Calculated properties

* 3R-MoSSe in R3m, freestanding sheet, 2 layers: LDA (remark: doubtful) E$_{vac}$ − E$_{VBM}$ 5.81 eV
* W2MoSi6 in C2/m: PBE minimum distance between any two atoms 2.596 Å
* Pt3PdSi4 in Pm, As substituting for Si (site 3 of 4), 1 in 16: PET-OMat-S (machine-learned potential) substitutional energy 0.93 eV
* TaNbCN (11$\bar{2}$0) in P3m1, 6.0 Å film: PBEsol mean density of states in a window of roughly ±0.2 eV centred on E$_F$ 0.530 states/eV per atom
* NbGe2 in P3212, neutral Nb-on-Ge antisite, 27-atom cell, Ge-rich: PBEsol formation energy 2.57 eV
* Ta2O5 in Pmmn, (010) surface, 6.6 Å film: PBEsol (remark: doubtful: it includes the strain energy of another functional's geometry) surface energy per unit area 0.90 J/m^2
* LaYO$_3$ (lanthanum yttriate) in Cm, under +4.5% of biaxial strain in the (10-10) plane: HSE06@PBE theoretical largest energy gap near the Fermi level 5.795 eV, theoretical occupied-unoccupied gap 5.795 eV
* ordered ZrSi$_{0.5}$Ge$_{0.5}$ (010) in P2$_1$/m, 5.8 Å film: PW91 (remark: doubtful: it includes the strain energy of another functional's geometry) surface energy per unit area 1.65 J/m^2
* Sb$_2$InP$_3$ (11$\bar{2}$0) in P$\bar{6}$m2, 9.2 Å film: PBEsol average nearest-neighbor distance 2.499 Å, film thickness t from the outermost nuclear positions 7.052 Å, minimum distance between any two atoms 2.356 Å
* rammelsbergite (NiAs2) in Pnnm, (100) surface, 9.3 Å film: PBE theoretical E$_{gap}$ 0.00 eV; vs measured: bulk NiAs2 (β, rammelsbergite, marcasite type, Pnnm): band gap 0.05 eV (ceramic, thermal gap, approximate, from data at 400-500 K, resistivity vs temperature)
* Ti$_4$CN$_3$ (11$\bar{2}$0) in R$\bar{3}$m, 7.5 Å film: LDA mean density of states in a window of roughly ±0.2 eV centred on E$_F$ 0.401 states/eV per atom
* Al$_3$SbP$_2$ in Cc, neutral Sb vacancy defect (Vac$_{\mathrm{Sb}}$), 36-atom cell: LDA (remark: doubtful) total spin moment m$_s$ of the cell 0.333 μB, maximum site-projected spin moment 0.163 μB
* Bi$_2$Te$_3$ (bismuth(III) telluride) in R$\bar{3}$m, freestanding sheet, 2 layers: HSE06 electron affinity (EA) 4.35 eV; vs measured: Bi2Te3 (R-3m): electron affinity 5.2 eV
* CoNiB in Ima2, Fe replacing Ni (Fe$_{\mathrm{Ni}}$), 1 in 8: r²SCAN substitutional energy -0.22 eV
* K2NiF4-type barium orthoplumbate (001), 6.7 Å film: PBE E$_{vac}$ − E$_{VBM}$ 3.74 eV
* InGaAlN3 in P21: PBE0@PBE theoretical E$_{gap}$ 3.52 eV
* WMoSe4 in P-3m1, Bi substituting for W, 16.7% Bi: PBE+D3(BJ) cell length a 3.342 Å, lattice constant c 25.34 Å, average distance from the dopant site to its 6 nearest neighbors 2.803 Å, lattice volume change on a per-atom basis 3.470 %
* Al2O3 in Pnnm, (010) surface, 19.4 Å film: PBEsol theoretical min. direct gap 3.168 eV; vs measured: bulk Al2O3 (α, R-3c): band gap 8.7 eV (single crystal)
* Si7Sb in R-3m, far pair: WC theoretical largest energy gap near the Fermi level 0.228 eV, theoretical occupied-unoccupied gap 0.000 eV
* WC-type NbN in P-6m2, neutral Nb vacancy, 54-atom cell: PBE mean density of states in a window of roughly ±0.4 eV centred on E$_F$ 0.190 states/eV per atom
* rock-salt ZrN in Fm-3m, (001) surface, 9.1 Å film: LDA mean density of states in a window of roughly ±0.2 eV centred on E$_F$ 0.437 states/eV per atom
* BaSr$_2$ZrTi$_2$O$_9$ in P$\bar{3}$m1: MACE-MPA-0+D3(BJ) (machine-learned potential) cell volume per atom 13.1 Å3/atom
* ordered InAs$_{0.5}$Sb$_{0.5}$ in R3m, neutral antisite In on the As sublattice (In$_{\mathrm{As}}$) (site 1 of 2), 32-atom cell, from the pure elements: PBE (remark: doubtful: it includes the strain energy of another functional's geometry) formation energy 1.85 eV
* intermetallic TiMoW2Fe8 in P3m1, trigonal: PET-OMat-S (machine-learned potential) bulk elastic modulus 170 GPa
* Ga$_3$As$_2$Sb in Cm, neutral antisite As on the Sb sublattice (As$_{\mathrm{Sb}}$), 30-atom cell, from the pure elements: PBE+D3(BJ) (remark: doubtful: it includes the strain energy of another functional's geometry) formation energy -0.35 eV
* TiSnS$_3$Se in P3m1, Sb replacing Sn (Sb$_{\mathrm{Sn}}$), 1 in 4: r²SCAN (remark: doubtful: the moment doesn't fit the electron count, so bands are partly filled on this k-mesh) total spin moment m$_s$ of the cell 0.573 μB, maximum site-projected spin moment 0.082 μB
* Sn$_2$Si$_3$C$_2$Ge$_3$ in P1: r²SCAN mean density of states in a window of roughly ±0.4 eV centred on E$_F$ 0.107 states/eV per atom
* ordered Hf$_{0.8}$Zr$_{0.2}$Se$_2$ in C2/m, freestanding sheet, 1 layer: rev-vdW-DF2 E$_{vac}$ − E$_{VBM}$ 5.68 eV
* YTiO$_3$ in R3c: PBE cell volume per atom 12.2 Å3/atom; vs measured: YTiO3 (Pnma): volume 11.55 Å³/atom (293 K, diffraction)
* cubic perovskite barium tin oxide, Cl replacing O (Cl$_{\mathrm{O}}$), 1 in 24: PBE+D3 (remark: doubtful: it includes the strain energy of another functional's geometry) substitutional energy 2.98 eV
* ordered AlAs$_{0.5}$P$_{0.5}$ in P$\bar{4}$m2: WC (remark: doubtful: it includes the strain energy of another functional's geometry) AlP–AlAs mixing energy (F$\bar{4}$3m endmembers as reference) 6.579 meV per atom
* Zr$_6$CN$_3$ in R3, neutral N vacancy defect (Vac$_{\mathrm{N}}$) (site 1 of 3), 30-atom cell, from the pure elements: LDA (remark: doubtful: it includes the strain energy of another functional's geometry) formation energy 4.49 eV